SevenNet-0 (machine-learned potential) gives tetragonal TiGa2Al3 in No. 115 (remark: without LO-TO splitting) a top zone-centre optical mode of 281 1/cm.

optPBE-vdW gives CuZr2 in C2/m (at 5 GPa) a calculated energy gap of 0.00 eV. In the lab, CuZr2 (I4/mmm) at ambient pressure shows a band gap of 0 eV (a metal, no gap).

r2SCAN gives CaZrGa in P4/nmm a room-temperature resistivity of 54.5 micro-ohm cm.

r2SCAN gives orthorhombic FeAl in No. 74 (biaxially strained by +3% in the (001) plane, cell otherwise fixed) a calculated energy gap of 0.00 eV. In the lab, unstrained FeAl (Pm-3m) shows a band gap of 0 eV (metallic, no gap).

mBEEF predicts that monoclinic HfVI6 in No. 12 ((0001) biaxial strain, ε = +1.5%) has a net magnetization of 0.00 Bohr magnetons per atom.

PET-OMAD-S (machine-learned potential) predicts that tetragonal HfV3P2 in No. 107 ((110) biaxial strain, ε = +1.5%) has a strain-induced change in total energy of 7.781 meV per atom and an average of the two in-plane principal stresses (tension taken as positive) of 5.994 GPa.

r2SCAN+D3(BJ) gives tetragonal Cs2SeI4 in No. 139 ((001) biaxial strain, ε = -1.2%) a calculated energy gap of 1.70 eV.

WC gives NaH2N in P21/m a calculated minimum vertical band gap of 1.957 eV.

vdW-DF-cx predicts that trigonal HfCrSi2C4 in No. 156 (same cell size and shape as HfTaSi2C4) has a net magnetization of 0.25 Bohr magnetons per atom.

PBEsol gives hexagonal ordered ScTe0.5Se0.5 in No. 187 a N(E) within ~0.2 eV of E_F of 0.711 states/eV per atom, a mean Fermi velocity ⟨v_F⟩ of 3.019 10⁵ m/s, a polycrystalline shear modulus in the Voigt-Reuss-Hill approximation of 44.80 GPa, a VRH-averaged elastic modulus E of 113.1 GPa, an orientationally averaged unscreened plasma frequency of 3.002 eV and a bare in-plane plasma frequency ω_p,ab of 2.874 eV.

HISS gives triclinic AgGaCl3Br in No. 1 (under uniaxial strain of +1% in the [100] direction) a calculated minimum vertical band gap of 5.488 eV.

r2SCAN+rVV10 predicts that monoclinic MgCd5S6 in No. 8 (biaxially strained by -3.6% in the (010) plane, cell otherwise fixed) has a strain-induced change in total energy of 29.41 meV per atom and an average of the two in-plane principal stresses (tension taken as positive) of -5.686 GPa.